ZrPtS4 in P2/m | PBE+D3(BJ) | orientationally averaged effective hole mass (harmonic average) 0.530 m_e
GaTiTaO6 in P42nm, at 7.5 GPa | DFT-PBE | orientationally averaged effective hole mass (harmonic average) 1.807 m_e
2H-Se₂W in P6₃/mmc, +1.5% biaxial strain in the (0001) plane, other dimensions held | GFN1-xTB (tight binding) | orientationally averaged effective hole mass (harmonic average) 0.711 m_e | strain energy per atom 5.321 meV atom⁻¹ | avg. in-plane stress (+ = tension) 2.928 GPa [measured: Se2W (2H (Bernal-stacked) bilayer, P63/mmc): hole mass 0.38 m_e (few layers, 2 layers, scanning SET compressibility)]
tetragonal HfMgO₃ in P4mm, on the lattice of MgTiO3 | DFT (LDA) (remark: doubtful) | orientationally averaged effective hole mass (harmonic average) 1.258 m_e
tetragonal HfO₉Sr₃Zr₂ in P4/mmm, -1% uniaxial strain along [001] | rev-vdW-DF2 (remark: doubtful) | orientationally averaged effective hole mass (harmonic average) 1.211 m_e
MoSTe, sheet, +1% uniaxial strain along a shortest lattice vector | DFT-PBEsol | orientationally averaged effective hole mass (harmonic average) 4.149 m_e | strain energy per atom 1.045 meV atom⁻¹ | 2D uniaxial stress σ (positive in tension) 1.021 N/m
InGa2AlO6 in Cm, at 9 GPa | DFT-r2SCAN (remark: doubtful) | orientationally averaged effective hole mass (harmonic average) 2.224 m_e
Br₄CdPb, sheet, +1% biaxial strain in its plane | WC | orientationally averaged effective hole mass (harmonic average) 1.160 m_e
MgCdZn2O4 in Amm2, +2.4% biaxial strain in the (001) plane, other dimensions held | DFT-PBE | orientationally averaged effective hole mass (harmonic average) 0.487 m_e | strain energy per atom 11.40 meV atom⁻¹ | avg. in-plane stress (+ = tension) 5.336 GPa
orthorhombic C₃PbSi₂ in Imm2 | DFT-PBEsol | orientationally averaged effective hole mass (harmonic average) 0.761 m_e
cubic double perovskite GaO₆SbSr₂, +2% biaxial strain in the (110) plane | DFT-PBE (remark: doubtful) | orientationally averaged effective hole mass (harmonic average) 1.007 m_e
ZrGeO4 in P-421m | DFT-PBEsol | orientationally averaged effective hole mass (harmonic average) 1.944 m_e | G_VRH 107.1 GPa | VRH-averaged elastic modulus E 275.0 GPa | elastic stiffness constant C11 270.2 GPa | elastic stiffness constant C12 170.1 GPa
trigonal BIn₅N₆ in P31m | DFT-r2SCAN | orientationally averaged effective hole mass (harmonic average) 0.178 m_e | G_VRH 71.75 GPa | VRH-averaged elastic modulus E 187.6 GPa | elastic stiffness constant C11 258.5 GPa | elastic stiffness constant C12 119.5 GPa
half-Heusler HfNiSi | DFT-r2SCAN | orientationally averaged effective hole mass (harmonic average) 0.623 m_e | G_VRH 98.51 GPa | VRH-averaged elastic modulus E 247.1 GPa | elastic stiffness constant C11 299.2 GPa | elastic stiffness constant C12 101.7 GPa
TlCl in F-43m | DFT-r2SCAN | orientationally averaged effective hole mass (harmonic average) 1.658 m_e [measured: TlCl (Pm-3m): hole mass 0.58 m_e (along [100], polaron mass, X point, parallel to 100, cyclotron resonance)]
K2ZrO3 in Pnma | DFT-r2SCAN | orientationally averaged effective hole mass (harmonic average) 2.415 m_e
Pb2YNbO6 in Fm-3m | DFT-r2SCAN (remark: doubtful) | orientationally averaged effective hole mass (harmonic average) 1.710 m_e
BrGaS, sheet, on the lattice of CrSBr | DFT-PBE | orientationally averaged effective hole mass (harmonic average) 0.433 m_e
monoclinic S₄Se₂Sn₃ in Cm, -2.25% biaxial strain in the (001) plane, other dimensions held | DFT (LDA) | orientationally averaged effective hole mass (harmonic average) 0.739 m_e
GeSe₂Sn, sheet, +2.4% biaxial strain in its plane | DFT-PBE | orientationally averaged effective hole mass (harmonic average) 0.345 m_e | strain energy per atom 6.724 meV atom⁻¹ | mean in-plane stress (σxx + σyy)/2 (negative in compression) 0.963 N/m
tetragonal O₆Pb₂SnTi in P4/mmm | SCAN | orientationally averaged effective hole mass (harmonic average) 0.501 m_e
trigonal C₂PbSi in P3m1, on the lattice of SnSiC2 | DFT-PBE | orientationally averaged effective hole mass (harmonic average) 0.417 m_e
Hf2ZrSnO8 in Pmm2 | DFT-PBEsol (remark: doubtful) | orientationally averaged effective hole mass (harmonic average) 1.691 m_e
monoclinic Ge₂N₈Si₃Sn in C2 | DFT-r2SCAN (remark: doubtful) | orientationally averaged effective hole mass (harmonic average) 1.362 m_e
tetragonal Br₆CsGe₂Rb in P4/mmm, on the lattice of CsRbSn2Br6 | DFT-PBE | orientationally averaged effective hole mass (harmonic average) 0.192 m_e
trigonal BaO₈Sc₂Si₂ in P-3 | DFT-PBE | orientationally averaged effective hole mass (harmonic average) 5.834 m_e
BiSb₃Se₃Te₃, sheet | rSCAN | orientationally averaged effective hole mass (harmonic average) 0.494 m_e
Ga5Al3Se8 in P3m1, +2% biaxial strain in the (0001) plane | PBEsol+D3(BJ) | orientationally averaged effective hole mass (harmonic average) 0.274 m_e
WZ InP | DFT-PBE | orientationally averaged effective hole mass (harmonic average) 0.129 m_e [measured: InP (P63mc): hole mass 0.25 m_e (nanostructure, in the basal plane, magneto-photoluminescence up to 29 T)]
gamma-CuI in F-43m | DFT-r2SCAN | orientationally averaged effective hole mass (harmonic average) 0.480 m_e [measured: hole mass 1.4 m_e (from emission band temperature shift, exciton-electron collision emission)]
ScInN2 in C2/m, +1.5% biaxial strain in the (001) plane | DFT-PBEsol (remark: doubtful) | orientationally averaged effective hole mass (harmonic average) 0.603 m_e
tetragonal O₆Pb₂SnZr in P4mm, +0.5% biaxial strain in the (110) plane | DFT-PBEsol | orientationally averaged effective hole mass (harmonic average) 0.996 m_e | strain energy per atom 0.431 meV atom⁻¹ | avg. in-plane stress (+ = tension) 1.250 GPa